Calculated properties

r²SCAN run on CrCaF5 (C2/c) finished: site magnetic moment (max.) = 2.36 Bohr magnetons, magnetic polarization J = 0.00 T, energetic preference for ferromagnetism over the lowest-lying alternative ordering = -3 meV per magnetic atom
r²SCAN+D4 run on C2NS4 (P1), no spin finished: heat of formation = 0.37 eV per atom
r²SCAN run on HfZrOs4 (P-3m1) finished: average volume per atom = 16.6 Å3/atom
HSE06 run on In6PbI10 (P-31c) finished: theoretical band gap E_g = 1.37 eV
PBE run on Ru2BaSb2 (P4/nmm) finished: average volume per atom = 23.4 Å3/atom
r²SCAN run on Hf3B8 (Fmmm) finished: heat of formation = -0.65 eV per atom
PBE run on Ga(OH)F2 (Pna21) finished: net magnetic moment μ = 0.00 μB/atom
r²SCAN run on calcite-type FeBO3 finished: average volume per atom = 8.9 Å3/atom; vs measured: volume = 8.95 Å³/atom (diffraction)
r²SCAN+rVV10 run on BiLa4O4I (Pmmn) finished: average volume per atom = 22.8 Å3/atom
rev-vdW-DF2 run on GaCsBr3 (R-3m) finished: theoretical E_g (direct) = 2.39 eV
HSE06 run on Ca3IrC3N3 (P63/m) finished: theoretical E_g (direct) = 1.78 eV
PBE run on TiAlO3 (R32) finished: net magnetic moment μ = 0.00 μB/atom
r²SCAN run on Ir3Nb (Pm-3m) finished: heat of formation = -0.68 eV per atom
PBE run on InPt2Sm (P63/mmc) (remark: 4f moments left out) finished: net magnetic moment μ = 0.00 μB/atom
DFT (HSE06) run on Fe2NaF6 (P1), start: HSE06 finished: energy gap E_g of the HSE06 starting point for one-shot GW = 1.66 eV
r²SCAN+rVV10 run on Cs4NaBr3 (Im-3m) finished: heat of formation = -1.41 eV per atom